Computed values

formula & symmetry & case & method & remark & mean atomic volume [A^3/atom] & measured \\
\hline
CaGa2As2 & R-3m & +2% [11-20] uniaxial strain & PBE+D3(BJ) & - & 23.3 & - \\
ordered Hf0.5Zr0.5NiSn & R3m & ε_biax = +1.5% in the (11-20) plane & PBE & - & 19.6 & - \\
ordered GeS0.25Se0.75 & Pm & - & rev-vdW-DF2 & - & 22.8 & - \\
CuAlSiO4 & I212121 & pressurized to 3 GPa & PET-OMat-S (machine-learned potential) & - & 10.9 & - \\
simple cubic Bi & - & - & LDA & - & 32.8 & Bi (R-3m): volume = 34.99 Å³/atom (4 K, diffraction) \\
MgCr2O4 & I41/amd & +1% biaxial strain in the (001) plane & PET-OMat-S (machine-learned potential) & - & 11.0 & unstrained MgCr2O4 (I41/amd): volume = 10.31 Å³/atom (diffraction) \\
GaAlBN3 & P3m1 & - & r2SCAN & - & 9.3 & - \\
PtRh2Ni3Al6 & Pmm2 & ε_biax = +4.5% in the (100) plane & PET-MAD-S 1.6 (machine-learned potential) & - & 13.4 & - \\
Sn2SSe3 & Pm & +0.8% uniaxial strain along [001] & PET-OMAD-S+D3(BJ) (machine-learned potential) & - & 22.8 & - \\
Co3Ni3Sn4TeS3 & Cm & -1.6% [010] uniaxial strain & PET-OMAD-S (machine-learned potential) & - & 15.9 & - \\
ordered CuGa0.5Al0.5O2 & P-3m1 & - & AM05 & - & 10.4 & - \\
La4LuSc3O12 & P-1 & - & PBEsol & - & 13.4 & - \\
WMoS2Se2 & Cm & - & PET-MAD-S 1.6+D3(BJ) (machine-learned potential) & - & 19.3 & - \\
Pt4GeSi3 & Pm & - & LDA & - & 15.0 & - \\
HfTaNb2C4 & Cmmm & pressurized to 3 GPa & MACE-MPA-0 (machine-learned potential) & - & 11.5 & - \\
BaMg2Bi2 & P-3m1 & +1.2% [0001] uniaxial strain & LDA & - & 32.7 & unstrained BaMg2Bi2 (P-3m1): volume = 33.63 Å³/atom (diffraction) \\
Ni & - & - & EAM (force field) & - & 10.9 & volume = 10.94 Å³/atom (diffraction) \\
ordered Ge0.5Sn0.5ZrO3 & P4/mmm & pressurized to 4 GPa & PBEsol & - & 13.6 & - \\
ordered Sc0.5Al0.5N & R-3m & - & PET-OMat-S (machine-learned potential) & - & 10.0 & - \\
Mn2Ir4HgGe & R-3m & ε_biax = +3% in the (0001) plane & PET-OMat-S (machine-learned potential) & - & 15.5 & - \\
Cd5Al3 & Amm2 & ε_biax = -1.5% in the (001) plane & PBEsol & doubtful: the cells may differ in a second way, such as a distortion that only some of them made, so their differences needn't come from the stated change & 19.6 & - \\
Zr10Al3Sb3 & P-62m & - & PBE & - & 21.8 & - \\
Ca3PSb & Pmm2 & ε_biax = -0.75% in the (010) plane & r2SCAN+D3(BJ) & - & 33.8 & - \\
AuAlTe2 & P-3m1 & - & optB88-vdW & - & 25.7 & - \\
Fe3Rh3AsP2 & Pm & +0.75% [010] uniaxial strain & MACE-MPA-0 (machine-learned potential) & - & 13.1 & - \\
RuB2 & Pmmn & -0.8% [100] uniaxial strain & PET-MAD-S 1.6 (machine-learned potential) & - & 8.9 & unstrained RuB2 (Pmmn): volume = 8.97 Å³/atom (diffraction) \\
TiVGeSi3 & C2 & -1.6% [001] uniaxial strain & PET-MAD-S 1.6 (machine-learned potential) & - & 13.5 & - \\
Hg2AsCl & R3m & - & LDA & - & 28.7 & - \\
SnOS & P213 & - & PBE & - & 16.3 & - \\
Gd5Pd2In4 & Pbam & - & PBE+U & - & 25.4 & - \\
ordered Ta3.5Nb0.5CN & Pm & ε_biax = -3.6% in the (010) plane & r2SCAN & - & 13.0 & - \\
beta-tridymite SiO2 & P63/mmc & -2.4% biaxial strain in the (0001) plane & PET-OMat-S+D3(BJ) (machine-learned potential) & - & 16.7 & unstrained SiO2 (P63/mmc): volume = 15.23 Å³/atom (diffraction) \\